{"compound": "tantalum(V) oxide", "space_group": "C2/m", "method": "MS2", "remark": "doubtful: a label or description may not fit the structure that was computed", "volume [Å³/atom]": 17.7, "experiment": "Ta2O5 (Pmmm): volume = 12.73 Å³/atom (diffraction)"}
{"compound": "InGa3Te10", "space_group": "Cm", "method": "r2SCAN+D3(BJ)", "volume [Å³/atom]": 33.3}
{"compound": "LaY3Pd4O10", "space_group": "Pm", "system": "-2.4% biaxial strain in the (001) plane", "method": "DFT-PBEsol", "volume [Å³/atom]": 12.3}
{"compound": "HgZn3S2Se2", "space_group": "Cmm2", "method": "hybrid DFT (HSE06)", "volume [Å³/atom]": 22.9}
{"compound": "V2PdCu", "space_group": "P4/mmm", "method": "MACE-MPA-0 (machine-learned potential)", "volume [Å³/atom]": 13.5}
{"compound": "KB2SbO6", "space_group": "R-3", "method": "DFT-PBEsol", "volume [Å³/atom]": 12.6, "experiment": "KB2SbO6 (Cc): volume = 12.15 Å³/atom (293 K, diffraction)"}
{"compound": "In2Ga3P4As", "space_group": "R3m", "method": "hybrid DFT (HSE06)", "volume [Å³/atom]": 23.0}
{"compound": "ZrPtPd2", "space_group": "P4/mmm", "method": "DFT-PBEsol", "volume [Å³/atom]": 15.7}